La3Se4 [I-43d] / r2SCAN+D4 / a-axis lattice constant: 9.071 Å [experiment: a = 9.06 Å (diffraction)]
rock-salt KI / optB88-vdW / a-axis lattice constant: 7.017 Å [experiment: a = 7.05 Å (298 K)]
Na3MoO4Cl [P4/nmm] / r2SCAN+D3 / a-axis lattice constant: 7.405 Å / unit cell dimension c: 5.264 Å [experiment: a = 7.494, c = 5.341 Å (296 K, diffraction)]
Al2Mo3O12 [P21/c] / HSEsol / a-axis lattice constant: 15.417 Å / b lattice parameter: 9.082 Å / unit cell dimension c: 15.417 Å / beta: 108.63 °
stibnite Sb2S3 [Pnma] / RPBE (remark: it relaxed far from the starting structure) / a-axis lattice constant: 15.189 Å / b lattice parameter: 3.894 Å / unit cell dimension c: 11.482 Å [experiment: a = 11.311, b = 3.836, c = 11.229 Å (diffraction, on the paper's own axes)]
CsCl-type RuAl / rev-vdW-DF2 / a-axis lattice constant: 2.991 Å [experiment: a = 2.992 Å (quoted from Fleischer et al.)]
wakefieldite-(Nd) (NdVO4) / r2SCAN+D3 / a-axis lattice constant: 7.338 Å / unit cell dimension c: 6.427 Å [experiment: a = 7.331, c = 6.436 Å (zircon, powder XRD Rietveld)]
Cs2HgSe2 [Pbam] / PBE0 / a-axis lattice constant: 8.384 Å / b lattice parameter: 10.568 Å / unit cell dimension c: 4.819 Å [experiment: a = 8.185, b = 10.33, c = 4.711 Å (single crystal, 100 K, single-crystal X-ray diffraction, on the paper's own axes)]
Magnéli phase V5O9 / HSE06 / a-axis lattice constant: 5.497 Å / b lattice parameter: 6.930 Å / unit cell dimension c: 8.412 Å / unit cell angle ∠(b, c): 70.80 ° / beta: 74.85 ° / interaxial angle gamma: 72.12 ° [experiment: a = 5.47 Å (four-circle X-ray diffraction, on the paper's own axes)]
Fe2P-type Pt2Ge / revPBE / a-axis lattice constant: 6.840 Å / unit cell dimension c: 3.569 Å [experiment: a = 6.68, c = 3.53 Å (Fe2P type)]
Sm2Ti2O5S2 [I4/mmm] / rVV10 / a-axis lattice constant: 3.850 Å / unit cell dimension c: 23.406 Å [experiment: a = 3.819, c = 22.964 Å (diffraction)]
rock-salt SrTe [Fm-3m] / r²SCAN / a-axis lattice constant: 6.705 Å [experiment: a = 6.66 Å (NaCl type, 298 K)]